CuZnO₂ (space group P3m1, no. 156); r2SCAN (remark: doubtful); energy of formation: -1.06 eV per atom
Mn₆PtAl₂ (space group P6̄2m, no. 189), pressure: 15 GPa; PBEsol (remark: doubtful); volume: 11.1 Å³ per atom
CaSrTi₂O₆ (space group P4/mmm, no. 123), same cell size and shape as CaSrHf₂O₆; mBJ (remark: doubtful); hole mass (harmonic mean over directions): 1.642 m_e
In2GaAl2P5 (space group R3m), +3.6% uniaxial strain along [1-100], other dimensions held; PBEsol (remark: without LO-TO splitting); top optical phonon: 438 cm⁻¹
β-germanium nitride (space group P6₃/m, no. 176), P63 starting geometry; PBEsol; density: 5.176 g/cm³; mean distance to the nearest neighbour: 1.846 Å; lattice constant a: 8.094 Å; lattice constant c: 3.098 Å; shortest distance from Ge to another atom: 1.843 Å [measured: a = 8.038, c = 3.074 Å (powder); Ge3N4 (phase not stated): density 5.25 g/cm³ (300 K)]
Cd₂CaN₂ (space group I4/mmm, no. 139); MACE-MPA-0 (machine-learned potential); energy of formation: 0.32 eV per atom
TaTi3O8 (space group C222); SevenNet-0 (machine-learned potential); lowest optical phonon at the zone centre (negative if imaginary): 91.13 cm⁻¹
Pb3Si3N8 (space group P-6); MACE-MPA-0 (machine-learned potential); lowest optical phonon at the zone centre (negative if imaginary): -97.46 cm⁻¹